Calculated properties

- YAlCO (space group R3̄m): optB86b-vdW average volume per atom 13.3 Å3/atom
- VRh₂Ni (space group P4/mmm): DFT-PBEsol average volume per atom 12.5 Å3/atom
- SrAgBi (space group I4₁md), at a pressure of 2 GPa: MACE-MPA-0 (machine-learned potential) average volume per atom 30.4 Å3/atom; vs measured: SrAgBi (P63/mmc) at ambient pressure: volume 29.10 Å³/atom (diffraction)
- Ru₂NiAl₃ (space group P3̄m1), +3% isotropic strain within the (0001) plane: DFT-HSE06 average volume per atom 13.2 Å3/atom
- Ba2Zn (space group C2/m): WC average volume per atom 36.0 Å3/atom
- RbCd₄P₂As (space group R3̄m), +1.5% isotropic strain within the (0001) plane: PBEsol+D3(BJ) average volume per atom 24.4 Å3/atom
- InPb (space group P4/mmm): HISS average volume per atom 28.9 Å3/atom
- TaNiSi (space group F4̄3m), at a pressure of 5 GPa: DFT-PBEsol average volume per atom 14.4 Å3/atom
- Zr2Se (space group P63/mmc): DFT-r2SCAN average volume per atom 21.9 Å3/atom; vs measured: Zr2Se (Pnnm): volume 19.91 Å³/atom (diffraction)
- W2RuPt (space group Cmmm): HISS average volume per atom 14.7 Å3/atom
- PbB₂HfO₆ (space group R3̄): DFT-r2SCAN average volume per atom 12.3 Å3/atom
- LiBS₂ (space group I4̄2d): rMS-RPBEl average volume per atom 15.1 Å3/atom